At the HSE06 level, trigonal Hf₂Zr₂C₂SeS (P3m1, trigonal) (P3m1 ordered phase, 5% dissimilar pairs) shows a density of states N(E) averaged over approximately EF ± 0.4 eV of 0.168 states/eV per atom.
At the r2SCAN level, Al5Te6 (C2/m) (on the lattice of In5Te6) shows a density of states N(E) averaged over approximately EF ± 0.4 eV of 0.300 states/eV per atom.
According to PBEsol, VPtSe3Te (C2/m) has a density of states N(E) averaged over approximately EF ± 0.4 eV of 0.567 states/eV per atom, a spin polarization around the Fermi energy of 49.40 % and a maximum local spin moment of 1.340 μ_B.
At the r2SCAN+D3(BJ) level, Pt5Se9Te (Cm) (-3.6% uniaxial strain along [001]) shows a density of states N(E) averaged over approximately EF ± 0.4 eV of 0.249 states/eV per atom, a ΔE vs. the undeformed cell of 5.634 meV atom⁻¹ and a uniaxial stress (tension positive) of -2.273 GPa.
At the r2SCAN level, trigonal TiVS₂ (P312, trigonal) shows a density of states N(E) averaged over approximately EF ± 0.4 eV of 0.725 states/eV per atom and an energy relative to the ordered P3̄1m structure of -3.668 meV atom⁻¹.
At the TM level, orthorhombic TiCu₃Al₈ (C222, orthorhombic) (3 GPa) shows a density of states N(E) averaged over approximately EF ± 0.4 eV of 0.397 states/eV per atom.
According to N12, monoclinic Y₃Sc₂SiTe₅ (C2/m, monoclinic) has a density of states N(E) averaged over approximately EF ± 0.4 eV of 0.319 states/eV per atom.
At the PBEsol level, orthorhombic Cu₆BiSbSe₈ (Amm2, orthorhombic) (ε_biax = +2.4% in the (001) plane) (remark: doubtful: the average over energy may be far from the value at the Fermi level itself, and can even change the other way) shows a density of states N(E) averaged over approximately EF ± 0.4 eV of 0.553 states/eV per atom.
According to vdW-DF2, Fe2AlGe (P4/mmm) (P4/mmm order with 67% unlike pairs) has a density of states N(E) averaged over approximately EF ± 0.4 eV of 0.889 states/eV per atom and a maximum local spin moment of 0.000 μ_B.
At the HSE06+D3(BJ) level, triclinic C₁₀H₆Cl₂AuI₄N₂ (P1̄, triclinic) (ε_biax = -2% in the (001) plane) shows a density of states N(E) averaged over approximately EF ± 0.4 eV of 0.112 states/eV per atom, a ΔE vs. the undeformed cell of 0.686 meV atom⁻¹ and an average in-plane stress (tensile positive) of -0.318 GPa.
At the HSE06 level, monoclinic YMn₃Ga₉ (C2/m, monoclinic) (under uniaxial strain of -1.5% in the [001] direction) shows a density of states N(E) averaged over approximately EF ± 0.4 eV of 0.304 states/eV per atom, a spin polarization around the Fermi energy of -21.03 % and a maximum local spin moment of 3.504 μ_B.
At the WC level, Co2AlSi (Fm-3m) (spins alternating (001) planes) shows a density of states N(E) averaged over approximately EF ± 0.4 eV of 0.608 states/eV per atom and a maximum local spin moment of 0.000 μ_B.
According to HISS, trigonal Mn₂FePd₉ (P3̄m1, trigonal) has a density of states N(E) averaged over approximately EF ± 0.4 eV of 0.420 states/eV per atom, a spin polarization around the Fermi energy of -52.54 % and a maximum local spin moment of 4.535 μ_B.
At the PBEsol level, trigonal Cr₂Se₃ (P3̄1c, trigonal) shows a density of states N(E) averaged over approximately EF ± 0.4 eV of 0.364 states/eV per atom, a spin polarization around the Fermi energy of 71.46 % and a maximum local spin moment of 2.991 μ_B. When Cr2Se3 (R-3) is measured, the ordered moment is 2.6 μB (for Cr, 6.5 K, quoted from the magnetic structure study of Adachi et al.).
At the HSE06+D3(BJ) level, Hf2Zr2S5Te3 (Pm) (-3.6% uniaxial strain along [001]) shows a density of states N(E) averaged over approximately EF ± 0.4 eV of 0.085 states/eV per atom.
At the HSE06 level, tetragonal BaCu₂S₄ (I4₁/a, tetragonal) shows a density of states N(E) averaged over approximately EF ± 0.4 eV of 0.182 states/eV per atom.
At the LDA level, orthorhombic WTi₂IrO₈ (Cmm2, orthorhombic) (under uniaxial strain of -1.5% in the [001] direction) shows a density of states N(E) averaged over approximately EF ± 0.4 eV of 0.206 states/eV per atom.
At the HSE06+D3(BJ) level, orthorhombic NbW₂MoS₈ (Pmm2, orthorhombic) shows a density of states N(E) averaged over approximately EF ± 0.4 eV of 0.184 states/eV per atom.
According to r2SCAN+rVV10, trigonal Ru₆Al₄CuNi (P3m1, trigonal) (lattice fixed to that of Ru₆Co₄CuNi) has a density of states N(E) averaged over approximately EF ± 0.4 eV of 0.616 states/eV per atom.
According to r2SCAN-L, trigonal ordered Zr₀.₂Ti₀.₈Se₂ (P3̄m1, trigonal) (lattice fixed to that of ZrTi₄S₁₀) has a density of states N(E) averaged over approximately EF ± 0.4 eV of 0.316 states/eV per atom.
At the rMGGAC level, trigonal Zr₃TaAl₂C₂ (P3̄m1, trigonal) shows a density of states N(E) averaged over approximately EF ± 0.4 eV of 0.328 states/eV per atom.
According to r2SCAN, monoclinic Ni₇Zn₃ (C2/m, monoclinic) (ferromagnetic order) has a density of states N(E) averaged over approximately EF ± 0.4 eV of 0.793 states/eV per atom, a spin polarization around the Fermi energy of -46.36 % and a maximum local spin moment of 0.490 μ_B.
According to r2SCAN, trigonal Cd₂Cu₄S₅Se (P3m1, trigonal) has a density of states N(E) averaged over approximately EF ± 0.4 eV of 0.683 states/eV per atom.
According to rev-vdW-DF2, hexagonal Ta₂WMoSe₈ (P6̄m2, hexagonal) (under uniaxial strain of -1.6% in the [112̄0] direction) has a density of states N(E) averaged over approximately EF ± 0.4 eV of 0.383 states/eV per atom, a ΔE vs. the undeformed cell of 2.817 meV atom⁻¹ and a uniaxial stress (tension positive) of -2.578 GPa.
According to AM05, Nb2SeS (Cm) has a density of states N(E) averaged over approximately EF ± 0.4 eV of 0.642 states/eV per atom.
At the r2SCAN level, La4GePTe2 (Imma) (Imma order with 62% unlike pairs) shows a density of states N(E) averaged over approximately EF ± 0.4 eV of 0.358 states/eV per atom and an energy relative to the ordered P2/m structure of 38.98 meV atom⁻¹.
At the HSEsol level, orthorhombic Pt₂CoPdNi₄Si₄ (Pmm2, orthorhombic) shows a density of states N(E) averaged over approximately EF ± 0.4 eV of 0.210 states/eV per atom.
According to r2SCAN, La12AlSn3 (P4/mmm) has a density of states N(E) averaged over approximately EF ± 0.4 eV of 1.156 states/eV per atom.
According to OFR2, Cd7S5SeTe (R3m) has a density of states N(E) averaged over approximately EF ± 0.4 eV of 0.112 states/eV per atom.
According to LDA, monoclinic HfZr₂VTe₈ (C2/m, monoclinic) has a density of states N(E) averaged over approximately EF ± 0.4 eV of 0.477 states/eV per atom, a spin polarization around the Fermi energy of 42.71 % and a maximum local spin moment of 1.757 μ_B.
At the PBEsol level, trigonal Y₉Al₃SO₂ (P3̄m1, trigonal) (uniaxial ε_[0001] = +1.5%, ε⊥ = 0) shows a density of states N(E) averaged over approximately EF ± 0.4 eV of 0.612 states/eV per atom, a ΔE vs. the undeformed cell of 2.114 meV atom⁻¹ and a uniaxial stress (tension positive) of 1.931 GPa.
At the r2SCAN level, Cr3NbHf2N6 (P3m1) (at 10 GPa) shows a density of states N(E) averaged over approximately EF ± 0.4 eV of 0.229 states/eV per atom, a spin polarization around the Fermi energy of -23.82 % and a maximum local spin moment of 2.452 μ_B.